Calculated properties

Q: What does LDA give for LuAsO4 (I41/amd) (remark: doubtful)?
A: The hole conductivity effective mass (directional harmonic mean) is 2.327 m0.

Q: What does optB88-vdW give for WSi (Pm-3m, #221) (fixed RuSi cell)?
A: The N(E) within ~0.2 eV of E$_{F}$ is 1.019 states/eV per atom and the mean Fermi speed is 5.015 10⁵ m/s.

Q: What does PBEsol give for BP (P6$_{3}$/mmc, #194)?
A: The ρ$_{calc}$ is 3.432 g/cm^3, the average nearest-neighbor distance is 2.163 Å, the cell parameter a is 3.034 Å, the lattice parameter c is 5.072 Å and the minimum nearest-neighbour distance for B is 2.163 Å.
In the lab, BP (sphalerite, F-43m) shows a density of 2.9 g/cm³ (low-temperature form).

Task: estimate the PBE result for wurtzite MgSe (P63mc).
Answer: total energy with respect to the NaCl-type structure -19.64 meV per atom

Task: estimate the r2SCAN result for rock-salt TiN (Fm-3m) (at 4.5 GPa).
Answer: computed band gap 0.00 eV
When TiN (rock-salt (B1), Fm-3m) at ambient pressure is measured, the band gap is 0 eV (a metal, no gap).

Q: What does PET-OMat-S (machine-learned potential) give for NiCoSi$_{2}$ (P4/mmm, #123)?
A: The formation enthalpy is -0.35 eV/atom.

Task: estimate the PBEsol result for hcp Zn (P63/mmc) (+3% biaxial strain in the (11-20) plane).
Answer: volume 15.0 A^3/atom
Experimentally, unstrained Zn (P63/mmc) has a volume of 15.21 Å³/atom (diffraction).

Task: estimate the PBEsol result for NaCl-type NaI.
Answer: polycrystalline shear modulus in the Voigt-Reuss-Hill approximation 9.38 GPa, E$_{VRH}$ 23.90 GPa, elastic constant C$_{11}$ 37.37 GPa, elastic constant C$_{12}$ 7.69 GPa and elastic constant C$_{44}$ 6.84 GPa
When it is measured, the shear modulus is 8.5 GPa (polycrystal, 298 K), the Young's modulus is 21.85 GPa (NaCl structure, polycrystal, 298 K, Voigt-Reuss-Hill average of single-crystal constants, from single-crystal elastic constants), the C11 is 29.31 GPa (single crystal, 293 K, ultrasonic), the C12 is 9.12 GPa (300 K) and the C44 is 7.33 GPa (single crystal, 300 K).